DFT results

With mBJ, we obtain for antifluorite lithium telluride [Fm-3m] (+2.4% strain along the [111] axis, no transverse cell relaxation) a hole effective mass mh* harmonically averaged over directions of 0.601 m₀.
Calculations on InPS4 [I-4] with RPBE yield a hole effective mass mh* harmonically averaged over directions of 0.834 m₀.
With GGA-PBEsol, we obtain for zinc-blende boron arsenide (+1% equibiaxial strain in (001)) a hole effective mass mh* harmonically averaged over directions of 0.223 m₀, a Hill-averaged shear modulus GH of 125.1 GPa, a Hill Young's modulus EH of 285.5 GPa, an E(ε) − E(0) of 2.532 meV per atom and a ⟨σ∥⟩ (tension positive) of 3.002 GPa. As measured, unstrained BAs (cubic, F-43m) has a Young's modulus of 388 GPa (single crystal). As measured, unstrained BAs (zinc blende, F-43m) has a shear modulus of 128 GPa (single crystal, from measured elastic constants).
With GGA-PBEsol, we obtain for GaAl2Sb3 [I-4m2] a hole effective mass mh* harmonically averaged over directions of 0.121 m₀.
Calculations on HfNiGe [F-43m] (-3.6% biaxial strain in the (001) plane) with LDA (VWN) yield a hole effective mass mh* harmonically averaged over directions of 0.516 m₀.
Calculations on tetragonal germanium(IV) sulfide [I-42d] with GGA-PBEsol yield a hole effective mass mh* harmonically averaged over directions of 0.579 m₀.
With r²SCAN, we obtain for fluorite cerium dioxide (+2.25% equibiaxial strain in (001)) a hole effective mass mh* harmonically averaged over directions of 1.468 m₀, an E(ε) − E(0) of 15.44 meV per atom and a ⟨σ∥⟩ (tension positive) of 8.554 GPa.
Calculations on sodium azide [R-3m] (starting from the R-3m structure) with WC yield a hole effective mass mh* harmonically averaged over directions of 2.279 m₀.
Calculations on ordered CdS0.5Se0.5 [P-4m2] (+2% uniaxial strain parallel to [001]) with WC yield a hole effective mass mh* harmonically averaged over directions of 0.184 m₀.
With PBE+D3, we obtain for SrMg2N2 [P-3m1] a hole effective mass mh* harmonically averaged over directions of 0.440 m₀.
With GGA-PBEsol, we obtain for cubic perovskite cesium germanium tribromide a hole effective mass mh* harmonically averaged over directions of 0.032 m₀.
Calculations on zinc-blende gallium(III) phosphide (at 0.5 GPa) with GGA-PBEsol yield a hole effective mass mh* harmonically averaged over directions of 0.209 m₀. In the lab, GaP (sphalerite, F-43m) at ambient pressure shows a hole mass of 0.67 m_e.
Calculations on CaS [Fm-3m] (on the lattice of SrS) with r²SCAN yield a hole effective mass mh* harmonically averaged over directions of 0.598 m₀.
Calculations on zinc-blende cadmium telluride with GGA-PBE yield a hole effective mass mh* harmonically averaged over directions of 0.139 m₀. Measurements on it find a hole mass of 0.72 mₑ (of the heavy hole).
With LDA (VWN), we obtain for β-lithium antimonide (under +3.6% shear between [001] and [110]) a hole effective mass mh* harmonically averaged over directions of 0.284 m₀.
Calculations on B2NP [P-4m2] (-0.5% equibiaxial strain in (001)) with r²SCAN yield a hole effective mass mh* harmonically averaged over directions of 0.305 m₀, an E(ε) − E(0) of 0.808 meV per atom and a ⟨σ∥⟩ (tension positive) of -2.712 GPa.